DFT results

compound & space group & system & theory & remark & volume [Å³/atom] & measured \\
\hline
YNi$_{2}$B$_{2}$C & I4/mmm & [001] axis strained uniaxially by -1% & PBE & - & 10.9 & - \\
silver indium gallium selenide Ag$_{2}$InGaSe$_{4}$ & I-4 & - & PBE & - & 27.3 & - \\
In$_{2}$Al$_{4}$As$_{4}$BiP & P3m1 & at p = 6 GPa & SevenNet-l3i5 (machine-learned potential) & - & 24.2 & - \\
barium tin titanium oxide Ba$_{2}$SnTiO$_{6}$ & Amm2 & - & MACE-MPA-0 (machine-learned potential) & - & 14.1 & - \\
orthorhombic LaTiO$_{3}$ & Pnma & - & PET-OMat-S (machine-learned potential) & - & 12.6 & volume = 12.52 Å³/atom (diffraction) \\
Ni & I4/mmm & - & PBEsol & - & 10.5 & Ni (Fm-3m): volume = 10.94 Å³/atom (diffraction) \\
WRh & P-6m2 & - & SCAN & - & 14.4 & - \\
gold indium telluride AuInTe$_{2}$ & R3m & - & PW91 & - & 34.5 & - \\
tsumoite (BiTe) & - & - & PBE+D3(BJ) & - & 33.7 & volume = 33.94 Å³/atom (diffraction) \\
MnNi5O8 & F-43m & - & PBE+U & - & 10.3 & - \\
tin zinc selenide Sn$_{4}$ZnSe$_{5}$ & I4/mmm & at p = 1.5 GPa & MACE-MPA-0 (machine-learned potential) & - & 25.6 & - \\
yttrium indium gallium oxide Y$_{2}$InGaO$_{6}$ & P-6m2 & biaxially strained by +2% in the (0001) plane & MACE-MPA-0 (machine-learned potential) & - & 14.0 & - \\
Fe3Sn & Pm-3m & - & PBE & - & 13.9 & Fe3Sn (P63/mmc): volume = 13.98 Å³/atom (diffraction) \\
SnSi$_{2}$Ge$_{3}$ & P3m1 & biaxially strained by -0.8% in the (11-20) plane & PET-OMat-S (machine-learned potential) & - & 24.2 & - \\
tantalum silicide Ta$_{3}$Si$_{5}$ & P4/mmm & at p = 10 GPa & r²SCAN & - & 14.1 & - \\
Sn$_{4}$S$_{7}$Te & R3m & - & SevenNet-l3i5 (machine-learned potential) & - & 25.7 & - \\
zinc indium gallium oxide Zn$_{2}$InGaO$_{5}$ & P6$_{3}$/mmc & - & SevenNet-l3i5 (machine-learned potential) & - & 12.3 & - \\
tantalum niobium oxide TaNbO$_{5}$ & P2/m & biaxially strained by +2.25% in the (001) plane & MACE-MPA-0 (machine-learned potential) & doubtful: it relaxed to a cell whose proportions differ from the given one's by over 8% & 18.1 & - \\
ZnGeO$_{2}$ & Cmc2$_{1}$ & - & rev-vdW-DF2 & - & 11.9 & - \\
lutetium scandium silicide Lu$_{2}$Sc$_{2}$Si$_{3}$ & P-6m2 & at p = 6 GPa & PET-OMat-S (machine-learned potential) & - & 23.4 & - \\
barium zirconium titanium oxide Ba$_{2}$ZrTiO$_{6}$ & Pmm2 & at p = 12 GPa & rigid-ion Morse (force field) & doubtful & 13.0 & - \\
lithium gallium selenide LiGaSe$_{2}$ & Pmn2$_{1}$ & - & PET-OMat-S+D3(BJ) (machine-learned potential) & - & 22.9 & LiGaSe2 (Pna21): volume = 22.98 Å³/atom (diffraction) \\
Rh3Co7 & P3m1 & -2% biaxial strain in the (0001) plane & PBEsol & - & 11.2 & - \\
ZrAl & P4/mmm & +0.8% uniaxial strain along [001] & vdW-DF-C09 & - & 19.1 & - \\